First-principles data

With rev-vdW-DF2, we obtain for Ca2SCl2 (R-3m) an average volume per atom of 25.5 Å3/atom.
Calculations on W₆Mo (Fmmm) with r²SCAN+SOC yield an average volume per atom of 15.9 Å3/atom.
With r2SCAN, we obtain for Mg3V2O8 (R-3m) an average volume per atom of 11.2 Å3/atom.
With PBEsol, we obtain for GaAl₅ (P6̄m2) an average volume per atom of 16.5 Å3/atom.
Calculations on IrCuAl₂ (Cmme) with r2SCAN yield an average volume per atom of 13.3 Å3/atom.
Calculations on Ga₃AlP₂NAs (Pm) with GFN1-xTB (tight binding) yield an average volume per atom of 20.0 Å3/atom.
Calculations on CsRbTeCl4Br2 (I-4m2) with PET-MAD-S 1.6 (machine-learned potential) yield an average volume per atom of 33.3 Å3/atom.
Calculations on Sr₃PbZr₄Se₁₂ (Pm) with SevenNet-l3i5 (machine-learned potential) yield an average volume per atom of 26.7 Å3/atom.
With r2SCAN, we obtain for AlIn3Cu2 (Fmm2) an average volume per atom of 18.3 Å3/atom.
With r²SCAN+rVV10, we obtain for VSnGe (P3₂12) an average volume per atom of 17.0 Å3/atom.
With mBEEF, we obtain for PdNi₂Si₂ (P4/mbm) an average volume per atom of 11.7 Å3/atom.
Calculations on HfZr5GaSb2 (Amm2) with r2SCAN yield an average volume per atom of 21.9 Å3/atom.
Calculations on Ba₆CaMg (I4/mmm) with MACE-MPA-0 (machine-learned potential) yield an average volume per atom of 54.3 Å3/atom.
Calculations on Na₃FeSiCO₇ (P2₁/m) with PET-OMat-S+D3(BJ) (machine-learned potential) (remark: not the ground state) yield an average volume per atom of 11.7 Å3/atom.
Calculations on Mg2CdS3 (Fdd2) with PET-OMAD-S (machine-learned potential) yield an average volume per atom of 23.2 Å3/atom.
With r2SCAN, we obtain for AgCdAlTe₃ (Cm) an average volume per atom of 32.3 Å3/atom.
With r2SCAN, we obtain for ZrTi₂Pt₄Si₄ (Imm2) an average volume per atom of 15.6 Å3/atom.
With PET-MAD-S 1.6 (machine-learned potential), we obtain for HfNb₁₁ (Cmmm) an average volume per atom of 18.5 Å3/atom.
With PBEsol, we obtain for KIrTe₂ (C2/m) an average volume per atom of 27.8 Å3/atom.
Calculations on Mg₂Pb₃GeSn₂Se₈ (C2/m) with PBEsol yield an average volume per atom of 25.2 Å3/atom.
Calculations on BaZnO2 (P3121) with HISS yield an average volume per atom of 16.6 Å3/atom. When it is measured, the volume is 16.84 Å³/atom (diffraction).
Calculations on Cu₂ZnO₃ (Pmmn) with r²SCAN+rVV10 yield an average volume per atom of 10.0 Å3/atom.
With MACE-MPA-0 (machine-learned potential), we obtain for TiNiSb (F-43m) an average volume per atom of 17.2 Å3/atom. As measured, TiNiSb (F-43m) has a volume of 16.92 Å³/atom (diffraction).
With PET-MAD-S 1.6 (machine-learned potential), we obtain for Rh₃Cu₇ (C2/m) an average volume per atom of 12.3 Å3/atom.
Calculations on Mg₈Ga₂SnPb (I4/mmm) with PET-OMat-S (machine-learned potential) yield an average volume per atom of 24.9 Å3/atom.
Calculations on WCrB (Pnma) with r²SCAN+rVV10 yield an average volume per atom of 10.6 Å3/atom.
Calculations on Y₄Ir₃Au (P4/mmm) with PET-OMat-S (machine-learned potential) yield an average volume per atom of 20.9 Å3/atom.
With r2SCAN, we obtain for ScGaAl (Pnma) an average volume per atom of 18.0 Å3/atom.
With PBEsol, we obtain for AgSbSe3 (C2/m) an average volume per atom of 26.4 Å3/atom.
Calculations on ordered Cd₀.₈Hg₀.₂S₀.₄Se₀.₆ (Cm) with Stillinger-Weber (force field) yield an average volume per atom of 26.6 Å3/atom.
With rVV10, we obtain for PbCdI₄ (C2/m) an average volume per atom of 39.9 Å3/atom.
With r2SCAN, we obtain for Sc₃Ni₃Li₂ZnAl₃ (Imm2) an average volume per atom of 14.5 Å3/atom.